Relaxed structures from a DFT study of Ag on Si's site in Si2CN4 (Aea2)

They can include metastable forms and reference structures, such as a clean host or a free molecule. Learned potentials proposed many of the starting structures, and made any amorphous part.

A periodic cell (AgC12N48Si23, charge +3, net moment 2 μB), relaxed in HSE06 with forces of up to 0.22 eV/Å left:
84
Lattice="10.9346 0 0 5.4673 -6.963 -7.2743 5.4673 6.963 -7.2743" pbc="T T T"
C 16.353 0.069 -14.243
C 10.878 -0.078 -13.883
C 19.139 0.103 -11.872
N 18.909 1.269 -11.893
N 19.392 -1.075 -11.799
N 13.567 1.087 -11.705
C 13.841 -0.039 -11.506
N 14.155 -1.239 -11.287
Si 15.285 -2.126 -10.064
Si 13.122 -4.079 -9.657
N 10.896 -1.118 -9.662
Si 16.914 2.924 -9.684
Si 10.461 -2.706 -9.608
Si 11.46 2.867 -9.611
Si 8.71 4.138 -9.633
Si 14.174 4.237 -9.635
C 10.987 0.07 -9.485
N 16.398 -1.119 -9.366
C 16.472 0.103 -9.409
N 16.534 1.284 -9.409
N 11.105 1.24 -9.3
N 14.295 -2.988 -8.969
N 11.623 -3.727 -8.895
N 8.927 -3.155 -8.935
N 7.478 3.19 -8.897
N 12.971 3.251 -8.895
N 10.23 3.838 -8.896
N 15.708 3.881 -8.904
Si 8.679 -2.846 -7.268
Si 14.175 -2.677 -7.276
Si 11.47 -4.108 -7.23
Si 7.618 2.773 -7.241
Si 13.077 2.91 -7.222
Si 15.841 4.088 -7.232
Si 10.346 4.238 -7.227
N 11.197 -5.738 -6.952
N 8.197 -1.249 -7.016
N 13.984 -1.037 -7.002
C 8.098 -0.05 -7.023
C 13.722 0.135 -6.975
N 7.995 1.148 -6.985
N 13.484 1.305 -6.905
N 10.562 5.878 -6.926
Ag 5.776 -5.013 -6.75
N 5.312 5.759 -6.847
N 12.973 -3.639 -6.497
N 10.199 -3.184 -6.5
N 6.093 3.14 -6.457
N 11.593 3.336 -6.469
N 8.792 3.83 -6.517
N 14.318 3.894 -6.511
N 7.666 -3.971 -6.44
N 15.61 -3.23 -6.431
Si 8.663 4.09 -4.862
Si 14.087 4.285 -4.879
Si 13.116 -4.045 -4.828
Si 4.943 -2.855 -4.751
Si 10.365 -2.764 -4.831
C 10.857 0.054 -4.778
N 11.038 1.235 -4.815
Si 5.922 2.738 -4.791
Si 11.42 2.866 -4.816
Si 7.714 -4.163 -4.729
N 10.67 -1.125 -4.682
N 5.416 -1.261 -4.6
C 5.542 -0.074 -4.603
N 5.68 1.113 -4.553
N 11.613 -3.683 -4.073
N 12.949 3.231 -4.115
N 7.391 3.264 -4.062
N 10.169 3.78 -4.084
N 6.167 -3.844 -4.039
N 3.427 -3.175 -4.025
N 8.898 -3.178 -4.008
N 4.543 3.546 -3.929
Si 3.109 2.717 -2.928
N 3.272 1.127 -2.573
C 3.072 -0.043 -2.369
C 8.182 0.088 -2.155
N 2.845 -1.185 -2.116
N 8.308 -1.102 -2.143
N 10.998 0.616 -2.094
N 8.08 1.287 -2.118
N 11.422 1.614 -1.972

A periodic cell (AgC12N48Si23, charge -1, net moment 2 μB), relaxed in HSE06 with forces of up to 0.21 eV/Å left:
84
Lattice="10.9346 0 0 5.4673 -6.963 -7.2743 5.4673 6.963 -7.2743" pbc="T T T"
C 16.375 0.029 -14.356
C 10.8 -0.193 -13.74
N 10.692 0.873 -13.197
N 13.781 -1.162 -11.925
N 19.337 -1.184 -11.904
C 19.087 -0.01 -11.903
C 13.672 0.029 -11.835
N 18.801 1.151 -11.848
N 13.571 1.216 -11.686
Si 7.695 -4.148 -9.757
Si 13.168 -4.116 -9.715
Si 10.424 -2.797 -9.732
Si 15.906 -2.808 -9.722
Si 11.487 2.85 -9.725
Si 16.942 2.83 -9.726
Si 8.729 4.128 -9.713
Si 14.23 4.173 -9.698
N 10.771 -1.157 -9.501
N 16.225 -1.161 -9.468
C 10.947 0.03 -9.513
C 16.394 0.022 -9.494
N 11.122 1.215 -9.463
N 16.555 1.211 -9.469
N 17.113 -3.813 -9.138
N 11.65 -3.749 -8.974
N 8.917 -3.183 -8.994
N 14.382 -3.158 -8.972
N 7.52 3.16 -8.958
N 12.994 3.216 -8.965
N 10.251 3.791 -8.966
N 15.739 3.793 -8.961
Ag 5.833 -4.667 -7.296
Si 11.483 -4.12 -7.301
Si 8.734 -2.854 -7.314
Si 14.194 -2.776 -7.298
Si 7.693 2.776 -7.292
Si 13.147 2.849 -7.294
Si 15.923 4.116 -7.281
Si 10.404 4.164 -7.297
N 11.077 -5.747 -7.072
N 8.293 -1.237 -7.052
N 13.644 -1.175 -7.116
C 8.21 -0.041 -7.085
C 13.582 0.021 -7.095
N 8.131 1.156 -7.066
N 13.495 1.216 -7.031
N 5.485 5.683 -7.004
N 10.735 5.806 -7.046
N 10.278 -3.13 -6.554
N 8.889 3.785 -6.555
N 14.388 3.788 -6.556
N 7.712 -3.956 -6.527
N 13 -3.798 -6.544
N 15.686 -2.931 -6.516
N 6.166 3.066 -6.548
N 11.639 3.227 -6.543
Si 13.133 -4.158 -4.864
Si 10.411 -2.772 -4.87
Si 6.032 2.796 -4.858
Si 11.478 2.871 -4.862
Si 8.735 4.181 -4.886
Si 14.239 4.152 -4.888
Si 7.708 -4.144 -4.839
Si 4.937 -2.798 -4.847
C 10.927 0.054 -4.655
N 10.773 -1.136 -4.638
N 11.074 1.242 -4.627
C 5.452 0.005 -4.513
N 5.695 1.18 -4.515
N 5.205 -1.164 -4.441
N 13.031 3.168 -4.172
N 6.2 -3.718 -4.111
N 11.63 -3.731 -4.119
N 3.438 -3.246 -4.094
N 8.913 -3.132 -4.098
N 7.543 3.194 -4.119
N 4.818 3.79 -4.134
N 10.256 3.861 -4.149
N 2.867 -1.209 -2.205
C 2.748 -0.014 -2.242
C 8.237 0.028 -2.188
N 2.628 1.178 -2.232
N 8.07 1.215 -2.182
N 8.403 -1.158 -2.143

A periodic cell (AgC12N48Si23, charge -1), relaxed in DD-RSH-CAM with forces of up to 0.11 eV/Å left:
84
Lattice="10.9346 0 0 5.4673 -6.963 -7.2743 5.4673 6.963 -7.2743" pbc="T T T"
C 16.381 0.036 -14.378
C 10.812 -0.235 -13.722
N 10.785 0.824 -13.184
N 13.829 -1.129 -11.975
N 19.368 -1.16 -11.937
C 19.111 0.005 -11.94
C 13.694 0.05 -11.879
N 18.82 1.159 -11.898
N 13.578 1.231 -11.734
Si 7.675 -4.117 -9.732
Si 13.169 -4.094 -9.708
Si 10.431 -2.784 -9.735
Si 15.894 -2.794 -9.715
Si 16.942 2.84 -9.714
Si 11.479 2.868 -9.715
Si 8.728 4.154 -9.7
Si 14.232 4.193 -9.669
N 10.751 -1.133 -9.533
N 16.199 -1.135 -9.508
C 10.951 0.044 -9.542
C 16.398 0.034 -9.524
N 11.147 1.219 -9.496
N 16.592 1.212 -9.499
N 17.107 -3.764 -9.114
N 11.658 -3.718 -8.959
N 8.935 -3.179 -8.975
N 14.377 -3.148 -8.96
N 7.508 3.204 -8.939
N 12.976 3.255 -8.945
N 10.239 3.788 -8.945
N 15.723 3.765 -8.934
Ag 5.668 -4.758 -7.398
Si 11.496 -4.116 -7.293
Si 8.792 -2.788 -7.316
Si 14.207 -2.763 -7.279
Si 7.684 2.807 -7.283
Si 13.13 2.848 -7.283
Si 15.903 4.089 -7.261
Si 10.399 4.176 -7.283
N 13.658 -1.155 -7.156
N 11.109 -5.751 -7.1
N 8.338 -1.193 -7.061
C 8.217 -0.006 -7.097
C 13.563 0.028 -7.127
N 8.1 1.175 -7.086
N 13.445 1.214 -7.062
N 10.713 5.825 -7.07
N 5.42 5.652 -7.005
N 7.764 -3.87 -6.475
N 12.989 -3.761 -6.53
N 10.282 -3.155 -6.528
N 15.659 -3.006 -6.495
N 6.171 3.082 -6.524
N 11.636 3.255 -6.524
N 14.381 3.747 -6.53
N 8.891 3.784 -6.537
Si 13.147 -4.142 -4.861
Si 4.922 -2.795 -4.861
Si 8.736 4.192 -4.875
Si 14.231 4.16 -4.878
Si 7.721 -4.115 -4.774
Si 10.427 -2.765 -4.847
Si 6.028 2.796 -4.841
Si 11.477 2.882 -4.849
N 10.749 -1.118 -4.658
C 10.937 0.06 -4.672
N 11.118 1.236 -4.651
N 5.198 -1.151 -4.483
C 5.46 0.007 -4.538
N 5.722 1.172 -4.532
N 6.206 -3.684 -4.097
N 11.65 -3.712 -4.099
N 3.442 -3.238 -4.068
N 8.94 -3.133 -4.056
N 7.527 3.233 -4.105
N 13.014 3.211 -4.142
N 4.802 3.776 -4.122
N 10.241 3.846 -4.134
N 2.902 -1.171 -2.213
N 8.43 -1.126 -2.168
C 2.743 0.013 -2.24
C 8.241 0.05 -2.2
N 2.58 1.193 -2.225
N 8.052 1.227 -2.19

A periodic cell (AgC12N48Si23, charge -1, net moment 2 μB), relaxed in DD-RSH-CAM with forces of up to 0.14 eV/Å left:
84
Lattice="10.9346 0 0 5.4673 -6.963 -7.2743 5.4673 6.963 -7.2743" pbc="T T T"
C 16.38 0.036 -14.377
C 10.809 -0.235 -13.726
N 10.774 0.822 -13.186
N 13.821 -1.13 -11.969
N 19.364 -1.159 -11.939
C 19.11 0.007 -11.94
C 13.691 0.05 -11.882
N 18.821 1.161 -11.895
N 13.581 1.232 -11.748
Si 7.68 -4.118 -9.736
Si 13.167 -4.098 -9.708
Si 10.43 -2.785 -9.733
Si 15.894 -2.795 -9.716
Si 16.943 2.838 -9.713
Si 11.477 2.864 -9.711
Si 8.728 4.153 -9.699
Si 14.232 4.19 -9.669
N 10.75 -1.135 -9.529
N 16.195 -1.136 -9.508
C 10.95 0.042 -9.54
C 16.399 0.032 -9.523
N 11.147 1.217 -9.495
N 16.599 1.209 -9.496
N 17.112 -3.762 -9.122
N 11.658 -3.719 -8.957
N 8.935 -3.179 -8.975
N 14.377 -3.155 -8.958
N 7.508 3.206 -8.939
N 12.975 3.251 -8.945
N 10.238 3.787 -8.942
N 15.723 3.761 -8.934
Ag 5.721 -4.723 -7.374
Si 11.49 -4.116 -7.292
Si 8.78 -2.789 -7.315
Si 14.205 -2.765 -7.281
Si 7.683 2.809 -7.283
Si 13.133 2.848 -7.282
Si 15.905 4.092 -7.262
Si 10.399 4.175 -7.28
N 11.106 -5.752 -7.098
N 8.34 -1.189 -7.063
N 13.669 -1.157 -7.149
C 8.22 -0.002 -7.1
C 13.568 0.026 -7.124
N 8.104 1.179 -7.09
N 13.444 1.211 -7.063
N 10.714 5.824 -7.07
N 5.425 5.654 -7.013
N 7.746 -3.867 -6.479
N 12.986 -3.761 -6.532
N 10.273 -3.158 -6.527
N 15.664 -2.994 -6.493
N 6.17 3.084 -6.524
N 11.637 3.252 -6.525
N 14.384 3.747 -6.531
N 8.889 3.788 -6.537
Si 13.146 -4.139 -4.86
Si 4.924 -2.793 -4.852
Si 11.475 2.88 -4.85
Si 8.734 4.193 -4.875
Si 14.232 4.161 -4.879
Si 7.713 -4.116 -4.782
Si 10.421 -2.767 -4.848
Si 6.028 2.798 -4.842
N 10.752 -1.121 -4.66
C 10.937 0.058 -4.672
N 11.115 1.234 -4.649
N 5.202 -1.149 -4.486
C 5.46 0.008 -4.538
N 5.72 1.175 -4.529
N 6.2 -3.688 -4.091
N 11.648 -3.711 -4.099
N 3.443 -3.238 -4.067
N 8.933 -3.135 -4.058
N 7.525 3.234 -4.104
N 13.015 3.209 -4.146
N 4.802 3.776 -4.121
N 10.239 3.844 -4.134
N 2.906 -1.171 -2.219
N 8.432 -1.129 -2.165
C 2.746 0.012 -2.243
C 8.24 0.046 -2.201
N 2.583 1.193 -2.225
N 8.049 1.223 -2.195
